First-principles data

vdW-DF-cx predicts that KTlAl$_{2}$F$_{8}$ (space group Cmmm, No. 65) has a computed E$_{g}$ of 5.09 eV.

BLYP gives HfTa$_{3}$O$_{8}$ (space group Immm, No. 71) (remark: doubtful: it includes the strain energy of another functional's geometry) a formation energy of -2.96 eV/atom.

HSE06 predicts that GeZr2O6 (space group Immm) has a computed E$_{g}$ of 2.04 eV.

PBE gives TbTiFe11C (space group Imm2) a unit-cell parameter a of 4.836 Å, a lattice parameter b of 8.535 Å and a lattice constant c of 8.475 Å.

HSE06 gives distorted inverse spinel LiCuVO$_{4}$ (-4.5% equibiaxial strain in (010)) a net magnetic moment μ of 0.14 μ_B/atom. When unstrained LiCuVO4 (Imma) is measured, the saturation moment per atom is 0.1643 μB (single crystal, in a saturating field, along c, 1.3 K, pulsed-field magnetisation).

PET-MAD-S 1.6 (machine-learned potential) predicts that ScInN$_{2}$ (space group C2/m, No. 12) (-2% equibiaxial strain in (001)) has a strain-induced change in total energy of 12.99 meV per atom and an average in-plane stress (tensile positive) of -8.930 GPa.

PBE gives ZnAl$_{2}$O$_{4}$ spinel (remark: doubtful) a hole effective mass m$_{h}$* harmonically averaged over directions of 0.882 m_0.

GFN1-xTB (tight binding) gives Ge$_{3}$Sn (space group P6$_{3}$mc, No. 186) a lowest ω$_{opt}$(Γ) (< 0 if imaginary) of 30.33 cm⁻¹.

PBE0@PBE predicts that Ba$_{2}$LaNbO$_{6}$ (space group Fm-3m, No. 225) (in the unit cell of Ba$_{2}$LuNbO$_{6}$) has a computed E$_{g}$ of 5.50 eV.

PBEsol predicts that Fe$_{3}$MnPtNi (space group P4mm, No. 99) (remark: doubtful) has a mean atomic volume of 11.6 Å3/atom.

PBE predicts that C49 ZrSi$_{2}$ (+1.2% equibiaxial strain in (001)) has a mean atomic volume of 17.1 Å3/atom. When unstrained ZrSi2 (Cmcm) is measured, the volume is 16.71 Å³/atom (diffraction).

PBE predicts that TiTaNi$_{2}$Si$_{4}$ (space group P2/m, No. 10) has a mean atomic volume of 13.7 Å3/atom.

optB88-vdW gives AuCuSn8 (space group C222) (-2% uniaxial strain along [100]) a strain-induced change in total energy of 1.915 meV per atom and an axial stress under uniaxial loading (tensile positive) of -1.187 GPa.

PBE predicts that WO$_{3}$ (space group Pbcm, No. 57) has a mean atomic volume of 14.4 Å3/atom. Experimentally, WO3 (P21/c) has a volume of 13.22 Å³/atom (diffraction).

PBEsol predicts that WCrN2 (space group P3m1) has a computed E$_{g}$ of 0.00 eV.

r2SCAN+rVV10 gives bracewellite (HCrO$_{2}$) a net magnetic moment μ of 0.75 μ_B/atom.

PBE predicts that RuCoNiAl$_{6}$ (space group Imm2, No. 44) (remark: doubtful: it includes the strain energy of another functional's geometry) has a formation energy of -0.32 eV/atom.

WC predicts that ZrMoN2 (space group R-3m) (-0.75% biaxial strain in the (0001) plane) has a density of states within about 0.2 eV of the Fermi energy of 0.521 states/eV per atom.

r2SCAN+rVV10 gives W$_{2}$MoSi$_{6}$ (space group C222, No. 21) (+1% equibiaxial strain in (001), other strain components zero) a computed E$_{g}$ of 0.00 eV.

SevenNet-0 (machine-learned potential) predicts that SnSiO4 (space group P21) has a bulk modulus K of 12 GPa.

PBEsol predicts that In2GeSiO7 (space group Cm) (-1% biaxial strain in the (010) plane) (remark: doubtful) has a hole effective mass m$_{h}$* harmonically averaged over directions of 2.147 m_0.

MACE-MPA-0 (machine-learned potential) predicts that Sr$_{2}$BiNbO$_{6}$ (space group I4/m, No. 87) (at 5 GPa) has a mean atomic volume of 14.8 Å3/atom.

LDA gives CsPt$_{2}$Se$_{3}$ (space group R-3m, No. 166) (-1% equibiaxial strain in (10-10)) a hole effective mass m$_{h}$* harmonically averaged over directions of 0.943 m_0, a strain-induced change in total energy of 1.072 meV per atom and an average in-plane stress (tensile positive) of -0.602 GPa.

PBEsol predicts that GaPb (space group C2/m, No. 12) has a formation energy of 0.06 eV/atom.

LDA predicts that PdAu$_{3}$ (space group Pm-3m, No. 221) (in the unit cell of NiAu$_{3}$) has a density of states within about 0.2 eV of the Fermi energy of 0.325 states/eV per atom.

PBE predicts that PtNiGe (space group I-4m2, No. 119) (-1.5% equibiaxial strain in (001)) has a relative change in the (001) interplanar spacing of 2.356 %.

WC predicts that Mn2SnS4 (space group Cmmm) (-2.4% biaxial strain in the (001) plane) has a net magnetic moment μ of 0.00 μ_B/atom.

PBEsol predicts that Cs$_{2}$AgYCl$_{6}$ (space group Fm-3m, No. 225) (uniaxial strain ∥ [001]: +4.5%) has a computed smallest valence-to-conduction band gap at the same k-point of 3.873 eV.

rev-vdW-DF2 predicts that Ge$_{2}$SbGaTe$_{5}$ (space group P3m1, No. 156) (+2.4% equibiaxial strain in (0001)) has a mean atomic volume of 28.9 Å3/atom.

PBEsol gives LaB$_{6}$ (space group Pm-3m, No. 221) (uniaxial strain ∥ [001]: -1.5%) a density of states within about 0.2 eV of the Fermi energy of 0.124 states/eV per atom, a strain-induced change in total energy of 3.525 meV per atom and an axial stress under uniaxial loading (tensile positive) of -7.545 GPa.

PBEsol predicts that PbSrTi$_{2}$O$_{6}$ (space group P4mm, No. 99) has a mean atomic volume of 12.0 Å3/atom.

PBE gives AsSbSeTe2 (space group Imm2) a density of states within about 0.2 eV of the Fermi energy of 0.618 states/eV per atom.